{"compound": "Ru6CoNi3", "space_group": "P4mm", "system": "using the Fe6CoNi3 cell parameters", "method": "PBEsol", "mean distance to the nearest neighbour [Å]": 2.450, "mean distance from the Ru site to its 12 nearest neighbours [Å]": 2.494}
{"compound": "SnS2O6", "space_group": "P-3m1", "method": "HSE06+D3(BJ)", "computed band gap [eV]": 4.50}
{"compound": "HfSnS2Te2", "space_group": "Imma", "system": "(001) in-plane biaxial strain of -1.2%", "method": "r²SCAN", "longest distance from Te to its first shell of neighbours [Å]": 2.928, "strain normal to the (001) plane [%]": 1.245}
{"compound": "GeBr4", "space_group": "I-42m", "system": "pressure: 6 GPa", "method": "HSE06+D3", "lattice constant a [Å]": 5.069, "lattice constant c [Å]": 10.13, "density [g/cm³]": 5.002, "mean distance to the nearest neighbour [Å]": 2.254}
{"compound": "V5RuGe2", "space_group": "P-4m2", "system": "-0.8% axial strain in the [100] direction", "method": "HSE06", "density of states within about 0.2 eV of the Fermi level [states/eV per atom]": 0.381, "energy relative to the unstrained cell [meV/atom]": 0.902, "uniaxial stress, positive in tension [GPa]": -2.807}
{"compound": "HfZrMo4O16", "space_group": "C2", "method": "PBEsol", "computed smallest direct gap [eV]": 2.966}
{"compound": "Cs2UO2Cl4", "space_group": "C2/m", "system": "(010) in-plane biaxial strain of +4.5%", "measured": "unstrained Cs2UO2Cl4 (C2/m): volume = 28.39 Å³/atom (20 K, diffraction)", "method": "r²SCAN", "volume [Å³ per atom]": 31.5}
{"compound": "MgBeZn4S6", "space_group": "Cm", "method": "HSE06", "computed band gap [eV]": 3.87}
{"compound": "Bi2SO5", "space_group": "P1", "system": "pressure: 5 GPa", "method": "LC-ωPBE", "computed band gap [eV]": 8.10}
{"compound": "PuSi", "space_group": "Fm-3m", "method": "LDA", "remark": "not the ground state", "density of states within about 0.2 eV of the Fermi level [states/eV per atom]": 4.298, "mean Fermi velocity [10⁵ m/s]": 1.004, "spin polarisation near the Fermi level [%]": 71.63, "largest spin moment on one atom [μB]": 4.556}
{"compound": "FeIr2Zn", "space_group": "P4/mmm", "system": "+3% biaxial strain in the (001) plane, other dimensions held", "method": "PBEsol", "mean distance to the nearest neighbour [Å]": 2.626, "shortest distance from Zn to its first shell of neighbours [Å]": 2.734, "longest distance from Zn to its first shell of neighbours [Å]": 2.797}
{"compound": "PtLi8", "space_group": "I4/mmm", "method": "PET-OMAD-S (machine-learned potential)", "remark": "without LO-TO splitting", "highest zone-center phonon [cm⁻¹]": 415}
{"compound": "RhSn2", "space_group": "I4/mcm", "method": "AM05", "density of states within about 0.2 eV of the Fermi level [states/eV per atom]": 0.405}
{"compound": "ZnS", "space_group": "P3m1", "system": "(11-20) in-plane biaxial strain of -1.6%", "measured": "unstrained ZnS (wurtzite, P63mc): density = 4 g/cm³ (293 to 298 K)", "method": "r²SCAN", "lattice constant a [Å]": 3.776, "lattice constant c [Å]": 30.62, "density [g/cm³]": 4.219, "mean distance to the nearest neighbour [Å]": 2.312, "shortest distance from S to its first shell of neighbours [Å]": 2.309, "longest distance from S to its first shell of neighbours [Å]": 2.327}
{"compound": "CuAgAl2S2Te2", "space_group": "P1", "system": "67% unlike-species pairs, P1 ordering", "method": "HSE06", "computed band gap [eV]": 2.40}
{"compound": "SiN2", "space_group": "Pa-3", "method": "mBEEF", "electron effective mass [electron masses]": 0.63}
{"compound": "hexagonal close-packed Lu", "system": "ε = +1.5% along [11-20], all other strain components zero", "method": "HSE06", "lowest optical phonon at the zone centre (negative if imaginary) [cm⁻¹]": 65.11}
{"compound": "Hf3N4", "space_group": "Pnma", "method": "HSE06", "formation energy [eV per atom]": -1.73}
{"compound": "ordered Sn0.5Si2.5N4", "space_group": "F-43m", "method": "LDA", "computed smallest direct gap [eV]": 3.444}
{"compound": "Zr2PtPd3Si4", "space_group": "P-4m2", "method": "r²SCAN", "density of states within about 0.2 eV of the Fermi level [states/eV per atom]": 0.399, "shear modulus (Hill average) [GPa]": 52.80, "Young's modulus (Hill average) [GPa]": 143.5, "elastic constant C11 [GPa]": 243.6, "elastic constant C12 [GPa]": 123.5, "elastic constant C13 [GPa]": 138.7}
{"compound": "K2NaFeBr6", "space_group": "Fm-3m", "method": "PBEsol", "remark": "not the ground state", "shear modulus (Hill average) [GPa]": 4.92, "Young's modulus (Hill average) [GPa]": 13.65, "elastic constant C11 [GPa]": 37.27, "elastic constant C12 [GPa]": 11.30, "elastic constant C44 [GPa]": 2.22, "largest spin moment on one atom [μB]": 3.768}
{"compound": "Sr4Hf3O10", "space_group": "I4/mmm", "method": "r²SCAN", "electron effective mass [electron masses]": 0.51}
{"compound": "FePt3Ni3", "space_group": "R3m", "method": "EAM (force field)", "shear modulus (Hill average) [GPa]": 55.70, "Young's modulus (Hill average) [GPa]": 151.8, "elastic constant C11 [GPa]": 280.8, "elastic constant C12 [GPa]": 154.4, "elastic constant C13 [GPa]": 127.2, "elastic constant C33 [GPa]": 279.3}
{"compound": "TiW2Mo3Co7", "space_group": "R3m", "method": "PET-OMat-S (machine-learned potential)", "shear modulus (Hill average) [GPa]": 104.6, "Young's modulus (Hill average) [GPa]": 270.8, "elastic constant C11 [GPa]": 386.9, "elastic constant C12 [GPa]": 160.0, "elastic constant C13 [GPa]": 124.6, "elastic constant C33 [GPa]": 384.7}
{"compound": "Fe4IrRhSi2", "space_group": "P-4m2", "method": "HSE06", "formation energy [eV per atom]": -0.45}
{"compound": "SrAu3Ga", "space_group": "I4mm", "method": "vdW-DF3-opt2", "density of states within about 0.2 eV of the Fermi level [states/eV per atom]": 0.417}
{"compound": "TiFe4Ir", "space_group": "F-43m", "method": "rVV10", "magnetic moment [μB per atom]": 1.19}
{"compound": "TaLi5Zn4", "space_group": "P4/mmm", "method": "PBEsol", "elastic constant C11 [GPa]": 104.7, "elastic constant C12 [GPa]": 32.33, "elastic constant C13 [GPa]": 38.66, "elastic constant C33 [GPa]": 46.82, "elastic constant C44 [GPa]": 36.77}
{"compound": "Xe", "space_group": "P6_3/mmc", "system": "pressure: 2 GPa", "method": "PBEsol+D3(BJ)", "volume [Å³ per atom]": 42.4}
{"compound": "MgSn2Zn3O6", "space_group": "P4mm", "method": "rev-vdW-DF2", "formation energy [eV per atom]": -1.48}
{"compound": "CoNiW2P4", "space_group": "P-3m1", "system": "pressure: 1.5 GPa", "method": "PBEsol", "computed band gap [eV]": 0.00}
{"compound": "Sc2PdGa2", "space_group": "Amm2", "method": "MACE-MPA-0 (machine-learned potential)", "formation energy [eV per atom]": -0.72}